Computed values

r2SCAN+U+rVV10 run on CrI₂ (C2/m, monoclinic) finished: maximum sphere-projected spin moment = 3.73 μ_B; vs measured: CrI2 (Cmc21): ordered moment = 2.95 μB (for Cr, 8 K, time-of-flight neutron powder diffraction)
r2SCAN with spin–orbit coupling run on Cs2Hg3Br8 (C2/m) finished: spin splitting ΔEVB = 0.00 meV, valence-band linear Rashba/Dresselhaus spin-splitting coefficient = 0.00 eV Å, spin splitting ΔCB = 0.00 meV, CB spin-splitting coefficient α = 0.00 eV Å
r2SCAN run on Sn₂GaZn (R3m, rhombohedral), 119Sn Mössbauer parameters finished: average isomer shift relative to CaSnO₃ or SnO₂ = 2.46 mm/s
r2SCAN run on PtIr₃V₂ (Cmmm, orthorhombic) finished: lightness in the CIE L*a*b* color space = 85, colour parameter a* = 1, CIELAB b* = -2, C*ab = 2